URuSb2 (P4/nmm) by DFT (PBEsol) -> E_f -0.28 eV per atom
delafossite AgAlO2 (R-3m), -0.75% uniaxial strain along [11-20] by DFT (LDA) -> electron effective mass 0.51 m₀
CO2 (P42/mnm), at 2 GPa by rVV10 (remark: without LO-TO splitting) -> top zone-centre optical mode 2279 1/cm [experiment: CO2 (alpha-CO2 (cubic), Pa-3): highest zone-centre phonon = 2344 cm⁻¹ (film, 65 K, infrared transmission spectroscopy)]
SiO2 (P21/c), -0.75% biaxial strain in the (100) plane by DFT (PBEsol) (remark: without LO-TO splitting) -> top zone-centre optical mode 1238 1/cm [experiment: unstrained SiO2 (P42/mnm): highest zone-centre phonon = 966.2 cm⁻¹ (Raman)]
CoNiPd4 (Amm2), on the lattice of IrNiPd4 by vdW-DF2 -> magnetization M 0.68 Bohr magnetons per atom
Co7Pt (Fm-3m) by rMGGAC -> average DOS within approximately ±0.2 eV of the Fermi level 0.732 states/eV per atom, spin polarization near the Fermi level -63.92 %, highest spin moment of any atom 2.014 Bohr magnetons
BaPd2S4 (P21/m), -0.8% biaxial strain in the (001) plane by evGW0@PBEsol -> computed band gap 1.61 eV
IrCoGe2Si2 (R-3m) by DFT (PBEsol) -> volume per atom 14.9 Å3/atom
TaCoAgAl (F-43m) by DFT (r2SCAN) -> density ρ 10.53 g/cm3, nearest-neighbor distance averaged over all atoms 2.678 angstrom, lattice parameter along the a axis 6.184 angstrom, mean distance d_avg of the 8 nearest atoms from the Co site 2.678 angstrom
In4SnC2Se (P-6m2) by DFT (PBEsol) -> average DOS within approximately ±0.2 eV of the Fermi level 0.265 states/eV per atom
IrSb (Fm-3m) by RPA@r2SCAN -> E_f 0.19 eV per atom
Mn3Fe2Co3 (Pmm2) by DFT (r2SCAN) (remark: doubtful: it includes the strain energy of another functional's geometry) -> E_f 0.27 eV per atom